First-principles data

r²SCAN, corrected for spin-orbit coupling run on bytízite (Cu3SbSe3) finished: E_f = -0.18 eV/atom [observed: formation enthalpy = -164 kJ/mol (at 298 K, by electromotive force measurements)]
r2SCAN meta-GGA run on zinc-blende CdSe in F-43m finished: calculated band gap E_g = 1.04 eV [observed: band gap = 1.67 eV (zincblende)]
r2SCAN meta-GGA run on rock-salt HfN in Fm-3m finished: length of lattice vector a = 4.523 angstrom [observed: a = 4.518 Å (fcc)]
revPBE+D3 run on defect stannite HgIn2Te4 finished: high-frequency dielectric constant = 12.4 [observed: electronic permittivity = 8.53 (defect stannite, single crystal, along c, 300 K, infrared reflectivity)]
optB86b-vdW run on K2AgIn3Se6 in C2/c, No. 15 finished: length of lattice vector a = 11.718 angstrom, unit-cell edge length b = 11.714 angstrom, c = 21.390 angstrom, beta = 98.14 °
DFT (PBEsol) run on Cs2AgVS4 in Fddd, No. 70 finished: E_f = -1.00 eV/atom
RPBE run on cubic Co3O4 finished: E_f = -0.88 eV/atom [observed: formation enthalpy = -891 kJ/mol (298 K)]
r²SCAN+U run on MnAl2O4 spinel finished: spin magnetic moment of Mn = 4.01 μ_B [observed: ordered moment = 3.91 μB (cubic, for Mn, 4.2 K)]
G0W0@HSE06 with spin-orbit coupling run on hausmannite (Mn3O4), on the r2SCAN+U structure finished: calculated band gap E_g = 3.36 eV
PBE+D3 run on Li2MoO4 in R-3, No. 148 finished: cell volume per atom = 13.4 Å3/atom [observed: volume = 13.49 Å³/atom (150 K, diffraction)]
r²SCAN+D3 run on RbSb in P212121, No. 19 finished: length of lattice vector a = 7.189 angstrom, unit-cell edge length b = 7.294 angstrom, c = 12.775 angstrom [observed: a = 7.315, b = 7.197, c = 12.815 Å (on the paper's own axes)]
B3LYP run on KBiSe2 in R-3m finished: calculated minimum vertical gap between the valence and conduction bands = 2.41 eV [observed: KBiSe2 (alloy, Fm-3m): band gap = 0.84 eV (diffuse reflectance)]
revPBE+D3 run on CdCl2-type NiCl2 (remark: D3 may have made this false) finished: spin magnetic moment of Ni = 1.48 μ_B [observed: ordered moment = 2.11 μB (CdCl2 type, for Ni)]
PBE0 run on zircon-type ScPO4 finished: highest Γ phonon frequency (with NAC) = 1224 cm-1
DFT (PBEsol) run on γ-Ge3N4 finished: length of lattice vector a = 8.231 angstrom [observed: a = 8.213 Å (γ, spinel)]
r2SCAN meta-GGA run on Fe3Al2Si3O12 in Ia-3d finished: total magnetic moment per atom = 0.20 μ_B/atom
PBE+U run on V6O13 in C2/m, No. 12 finished: total magnetic moment per atom = 0.21 μ_B/atom
r²SCAN+rVV10 with independent particles and HSE06's gap, where absorption reaches 1 per μm run on rhombohedral Bi2Te3, on the r2SCAN+rVV10 structure finished: calculated optical gap = 1.09 eV [observed: band gap = 0.13 eV (tetradymite-type, 300 K)]
r²SCAN0 run on cubic NiSe2 finished: cell volume per atom = 19.0 Å3/atom [observed: volume = 17.67 Å³/atom (diffraction)]
DFT (PBE) run on GdAl2 in Fd-3m, No. 227 finished: isotropic shear modulus = 60.5 GPa, Young's modulus (isotropic average) = 143 GPa, polycrystalline Poisson's ratio ν = 0.184, stiffness matrix element C11 = 162 GPa, stiffness matrix element C12 = 32.7 GPa, stiffness matrix element C13 = 32.7 GPa [observed: C11 = 161 GPa, C12 = 34.92 GPa (4 K, measured elastic constants)]
DFT (PBE) run on argyrodite Ag8GeS6 (remark: it relaxed far from the starting structure) finished: length of lattice vector a = 15.278 angstrom, unit-cell edge length b = 7.622 angstrom, c = 10.743 angstrom [observed: a = 15.147, b = 7.47, c = 10.585 Å (298 K, powder XRD, on the paper's own axes)]
PBEsol, Reuss's bound at 300 K, on the crystal relaxed again in that run on A15 V3Ge finished: bulk modulus B_0 = 195 GPa [observed: bulk modulus = 170 GPa (300 K)]
B3LYP run on Na6Si3OS8 in P21/c, No. 14 finished: E_f = -1.37 eV/atom
BEEF-vdW run on defect chalcopyrite HgGa2S4 in I-4, No. 82 finished: length of lattice vector a = 5.688 angstrom, c = 10.433 angstrom [observed: a = 5.507, c = 10.23 Å (defect chalcopyrite, 298 K)]